Computed values

Experiment gives unstrained TiO2 (anatase, I41/amd) a smallest direct gap of 3.98 eV (experiment quoted from earlier work).
Task: estimate the DFT-r2SCAN result for anatase titanium dioxide (+2.4% biaxial strain in the (001) plane, other dimensions held).
Answer: calculated smallest direct gap 2.617 eV